Formula & Space group & System & experimental value & Theory & Remark & Result \\
\hline
Nb3MoN3 & No. 71 & - & - & DFT-LDA & - & V/N 11.2 Å³/atom \\
Sr2WTiO6 & No. 12 & - & - & HISS & - & theoretical E_gap 0.00 eV \\
C16H16N2Se4 & P-1 & - & - & rVV10 & - & formation energy per atom 0.01 eV per atom \\
Hf2NbS5Te & No. 8 & -1.5% [100] uniaxial strain & - & r2SCAN meta-GGA & - & electronic density of states near the Fermi level (within about 0.2 eV) 0.353 states/eV per atom \\
HfAlNbN3 & No. 156 & - & - & HSE06 hybrid DFT & - & theoretical E_gap 0.00 eV \\
MgCdZn4Se6 & No. 156 & -0.75% [1-100] uniaxial strain & - & GLLB-SC & - & average electron effective mass 0.13 m0 \\
PdTeO3 & No. 11 & - & - & r²SCAN+rVV10 & - & shortest Te–neighbor distance in the first coordination shell 1.891 angstrom; maximum distance from Te to its first-shell neighbors 1.962 angstrom \\
vanadium(IV) sulfide & No. 166 & - & - & MACE-MPA-0 (machine-learned potential) & doubtful: it includes the strain energy of another functional's geometry & formation energy per atom -0.82 eV per atom \\
HfTi2Ta2N5 & No. 166 & - & - & DFT-LDA & doubtful: it includes the strain energy of another functional's geometry & formation energy per atom -1.83 eV per atom \\
A15 Ta3Sn & - & - & volume 18.36 Å³/atom (diffraction) & DFT-LDA & - & V/N 17.9 Å³/atom \\
NaSnCl3 & Pm & - & - & HSE06 hybrid DFT & - & avg. NN distance at the Na site (4 neighbors) 2.749 angstrom \\
Au2GaSb2 & No. 36 & - & - & SevenNet-l3i5 (machine-learned potential) & - & G_VRH 7.80 GPa; E_VRH 22.42 GPa; polycrystalline Poisson's ratio ν (Hill average) 0.437; aggregate compressional wave velocity V_P 2.738 km s⁻¹; polycrystalline transverse sound velocity 0.918 km s⁻¹; Θ_D (elastic) 105.8 K \\
InAl5P2As4 & P3m1 & at 1 GPa & - & HSE06 hybrid DFT & - & average electron effective mass 0.33 m0 \\
InAl2NSb2 & No. 8 & - & - & MS-PBEl & - & electronic density of states near the Fermi level (within about 0.2 eV) 0.261 states/eV per atom \\
C15 ZrCr2 & No. 227 & - & - & r2SCAN meta-GGA & - & lowest zone-centre optic mode frequency (negative when imaginary) 186.4 cm⁻¹ \\
NiTa2Ge2 & No. 12 & - & - & AM05 & - & theoretical E_gap 0.00 eV \\
Ga2SiO & I-42d & - & - & SevenNet-l3i5 (machine-learned potential) & - & formation energy per atom -0.45 eV per atom \\
Mn3Co2Pt3Ni4 & No. 10 & sheared by +2.25% between the [100] and [010] axes & - & LDA (VWN) & - & theoretical E_gap 0.00 eV \\
C6H2Cl2O4 & P21/c & - & - & rVV10 & - & hole effective mass m_h* harmonically averaged over directions 2.763 m0 \\
CdSc4Ir2 & No. 166 & - & - & r2SCAN meta-GGA & - & C33 161.7 GPa; C44 46.47 GPa; polycrystalline Poisson's ratio ν (Hill average) 0.367; aggregate compressional wave velocity V_P 4.440 km s⁻¹; polycrystalline transverse sound velocity 2.034 km s⁻¹; Θ_D (elastic) 252.4 K \\
Be2CuScTe4 & No. 39 & - & - & SevenNet-0+D3(BJ) (machine-learned potential) & - & V/N 25.5 Å³/atom \\
ScSiTe3 & No. 148 & - & - & rev-vdW-DF2 & - & formation energy per atom -0.68 eV per atom \\
NiSn8 & P-62m & - & - & vdW-DF2 & - & V/N 31.2 Å³/atom \\
InAl4N5 & No. 44 & - & Al0.8In0.2N (alloy, P63mc): electronic permittivity 4.8 (film, along c, 300 K, spectroscopic ellipsometry) & DFT (PBEsol) & - & lowest zone-centre optic mode frequency (negative when imaginary) 122.5 cm⁻¹; ⟨ε_∞⟩ 5.199; orientationally averaged refractive index in the long-wavelength limit 2.280 \\